AgMnTiTe4 (Imma) / MACE-MPA-0 (machine-learned potential) (remark: without LO-TO splitting) / ω_max(Γ) 202 1/cm
Cs2Ag2HfSe4 (C222) / PBEsol (remark: without LO-TO splitting) / ω_max(Γ) 240 1/cm
UReB3 (P63/mmc), +3.6% biaxial strain in the (0001) plane / PBEsol (remark: without LO-TO splitting) / ω_max(Γ) 858 1/cm
SrPd3Cu2 (P6/mmm) / PET-OMat-S (machine-learned potential) (remark: without LO-TO splitting) / ω_max(Γ) 246 1/cm
Pt3Au7 (Amm2) / PET-OMat-S (machine-learned potential) (remark: without LO-TO splitting) / ω_max(Γ) 152 1/cm
Ti3V2Mn3 (Immm) / MACE-MPA-0 (machine-learned potential) (remark: without LO-TO splitting) / ω_max(Γ) 277 1/cm
Cd2BiCl (R3m) / r2SCAN (remark: without LO-TO splitting) / ω_max(Γ) 152 1/cm
TiFe4In (F-43m) / MACE-MPA-0 (machine-learned potential) (remark: without LO-TO splitting) / ω_max(Γ) 266 1/cm
ZnY2GeN4 (I-42m) / vdW-DF2 (remark: without LO-TO splitting) / ω_max(Γ) 606 1/cm
K2AcBiSe4 (P2/m) / PET-MAD-S 1.6 (machine-learned potential) (remark: without LO-TO splitting) / ω_max(Γ) 153 1/cm
NiMoCl6 (R-3) / PBEsol (remark: without LO-TO splitting) / ω_max(Γ) 350 1/cm
Y3Co3In (Cmcm) / PBEsol (remark: without LO-TO splitting) / ω_max(Γ) 274 1/cm
SrLa2SnO6 (R-3) / SevenNet-l3i5 (machine-learned potential) (remark: without LO-TO splitting) / ω_max(Γ) 578 1/cm
Pt2Ni3In4 (P3m1) / MACE-MPA-0 (machine-learned potential) (remark: without LO-TO splitting) / ω_max(Γ) 247 1/cm
Ba4Pd4Li3CuZn4 (R3m) / PET-OMat-S (machine-learned potential) (remark: without LO-TO splitting) / ω_max(Γ) 338 1/cm
NaLaZr2O6 (P4/mmm) / MACE-MPA-0 (machine-learned potential) (remark: without LO-TO splitting) / ω_max(Γ) 772 1/cm
Ni3Pd3Ga2 (Pmmm) / PBEsol (remark: without LO-TO splitting) / ω_max(Γ) 256 1/cm
IrCu4Ag (P3m1) / PBEsol (remark: without LO-TO splitting) / ω_max(Γ) 252 1/cm
SiO2 (P21/c) / PBEsol (remark: without LO-TO splitting) / ω_max(Γ) 1236 1/cm [observed: SiO2 (P42/mnm): highest zone-centre phonon 966.2 cm⁻¹ (Raman)]
Cd2GeS4 (I-42m) / MACE-MPA-0 (machine-learned potential) (remark: without LO-TO splitting) / ω_max(Γ) 363 1/cm
Mo3TaC2N2 (R-3m) / PET-OMat-S (machine-learned potential) (remark: without LO-TO splitting) / ω_max(Γ) 661 1/cm
In2BiSe (P4/mmm) / HISS (remark: without LO-TO splitting) / ω_max(Γ) 144 1/cm
BaNiBr6 (R-3m) / PET-OMAD-S (machine-learned potential) (remark: without LO-TO splitting) / ω_max(Γ) 262 1/cm
delta-TiH2 (Fm-3m) / PBEsol (remark: doubtful: the cells may differ in a second way, such as a distortion that only some of them made, so their differences needn't come from the stated change; without LO-TO splitting) / ω_max(Γ) 1312 1/cm
CaMnO3 (Cmcm) / MACE-MPA-0 (machine-learned potential) (remark: without LO-TO splitting) / ω_max(Γ) 734 1/cm
Pd2CuAl4 (R-3m) / SevenNet-0 (machine-learned potential) (remark: without LO-TO splitting) / ω_max(Γ) 288 1/cm
ZrNbHg6 (Amm2) / PET-MAD-S 1.6 (machine-learned potential) (remark: without LO-TO splitting) / ω_max(Γ) 146 1/cm
Cr2Co2C (R-3m) / MACE-MPA-0 (machine-learned potential) (remark: without LO-TO splitting) / ω_max(Γ) 570 1/cm
Pd4Cu5 (Immm) / EAM (force field) (remark: without LO-TO splitting) / ω_max(Γ) 220 1/cm
TiW2TaSi4 (Pmm2) / PET-OMAD-S (machine-learned potential) (remark: without LO-TO splitting) / ω_max(Γ) 430 1/cm
YLu2As3 (I4/mmm) / SevenNet-l3i5 (machine-learned potential) (remark: without LO-TO splitting) / ω_max(Γ) 172 1/cm
Ga2Al4Sb3As3 (P3m1) / r2SCAN (remark: without LO-TO splitting) / ω_max(Γ) 360 1/cm